Simulation summary

Compound & Space group & Method & Remark & Result & lab value \\
\hline
Rb$_3$Sb$_2$Br$_9$ & P$\bar{3}$m1 & BEEF-vdW & - & cell parameter a 8.064 Å; cell length c 9.945 Å & a = 7.939, c = 9.718 Å (diffraction) \\
NdFeO3 & Pnma & optB88-vdW & - & cell parameter a 5.667 Å; lattice constant b 7.771 Å; cell length c 5.446 Å & a = 3.87 Å (perovskite, cubic or pseudocubic cell, on the paper's own axes) \\
K$_3$Ta$_2$AsS$_{11}$ & Cc & HSE06 & - & cell parameter a 14.481 Å; lattice constant b 12.948 Å; cell length c 9.696 Å; β 98.95 degrees & - \\
TlCl & Pm-3m & r²SCAN-L & - & cell parameter a 3.848 Å & a = 3.834 Å (CsCl type, 298 K) \\
SmPd2Al3 & P6/mmm & HSE06 & - & cell parameter a 5.428 Å; cell length c 4.189 Å & a = 5.413, c = 4.2 Å (diffraction) \\
CePO4 & P21/c & r²SCAN & - & cell parameter a 6.475 Å; lattice constant b 7.045 Å; cell length c 8.216 Å; β 126.25 degrees & b = 7.025 Å (powder X-ray diffraction, on the paper's own axes) \\
NaBrO3 & P2_13 & HSE06 & - & cell parameter a 6.742 Å & a = 6.69 Å (NaClO3 type) \\
YCo$_3$B$_2$ (yttrium cobalt boride) & P6/mmm & revPBE+D3 & - & cell parameter a 4.949 Å; cell length c 2.966 Å & a = 5.021, c = 3.025 Å (diffraction) \\
sodium indate (NaInO$_2$) & R$\bar{3}$m & BEEF-vdW & - & cell parameter a 3.295 Å; cell length c 16.611 Å & a = 3.235, c = 16.35 Å (CsCl2I type) \\
zinc phosphorus trisulfide (Zn$_2$P$_2$S$_6$) & C2/m & AM05 & it relaxed far from the starting structure & cell parameter a 5.926 Å; lattice constant b 10.265 Å; cell length c 11.439 Å; β 100.57 degrees & a = 5.958, b = 10.325, c = 6.765 Å (monoclinic layered, single crystal, single-crystal XRD, on the paper's own axes) \\
gamma-silver(I) tungstate & - & AM05 & - & cell parameter a 9.324 Å & a = 9.335 Å (powder X-ray diffraction) \\
Cs$_2$Cd$_3$Te$_4$ (cesium cadmium telluride) & Ibam & PBE+D3 & - & cell parameter a 6.728 Å; lattice constant b 13.107 Å; cell length c 15.419 Å & a = 6.667, b = 13.01, c = 15.39 Å (diffraction, on the paper's own axes) \\
cotunnite-type thorium(IV) sulfide & - & MS2 & - & cell parameter a 7.242 Å; lattice constant b 4.266 Å; cell length c 8.614 Å & a = 7.267, b = 4.273, c = 8.615 Å (diffraction, on the paper's own axes) \\
cubic europium difluoride & - & GGA-PBE & - & cell parameter a 5.878 Å & a = 5.796 Å (diffraction) \\
Ru2TiSi & Fm-3m & optB86b-vdW & - & cell parameter a 5.970 Å & a = 5.96 Å (L2_1, powder, XRD Rietveld refinement) \\
Li$_2$In$_2$SiSe$_6$ & Cc & r²SCAN0 & - & cell parameter a 12.711 Å; lattice constant b 7.432 Å; cell length c 12.648 Å; β 109.68 degrees & a = 12.621, b = 7.379, c = 12.58 Å (single crystal, 296 K, single-crystal diffraction, on the paper's own axes) \\
BaLa2In2Se7 & Pbam & revPBE+D3 & - & cell parameter a 12.016 Å; lattice constant b 12.812 Å; cell length c 4.174 Å & - \\
hexagonal InGaO$_3$ & P6$_3$/mmc & revPBE+D3 & - & cell parameter a 3.347 Å; cell length c 12.163 Å & a = 3.31, c = 12.039 Å (diffraction) \\
K2ZnSn2Se6 & P4/ncc & PBE+D3 & - & cell parameter a 8.119 Å; cell length c 19.542 Å & a = 8.151, c = 19.57 Å (293 K, diffraction) \\
chromous chloride (CrCl$_2$) & Pnnm & r²SCAN & - & cell parameter a 6.038 Å; lattice constant b 6.685 Å; cell length c 3.447 Å & a = 6.624, b = 5.974, c = 3.488 Å (X-ray powder diffraction, on the paper's own axes) \\
palladium iodate (Pd(IO$_3$)$_2$) & Pbca & optB88-vdW & - & cell parameter a 5.792 Å; lattice constant b 6.028 Å; cell length c 15.202 Å & a = 5.839, b = 6.037, c = 15.071 Å (293 K, diffraction, on the paper's own axes) \\
filled skutterudite CeFe4P12 & Im-3, no. 204 & HSE06 & - & cell parameter a 7.731 Å & a = 7.792 Å (filled skutterudite, X-ray diffraction) \\
intermetallic LuNi & Pnma & revPBE & - & cell parameter a 7.020 Å; lattice constant b 4.090 Å; cell length c 5.400 Å & - \\
L12 Mn3Ir & Pm-3m & rev-vdW-DF2 & - & cell parameter a 3.655 Å & a = 3.78 Å (L12 (AuCu3 type)) \\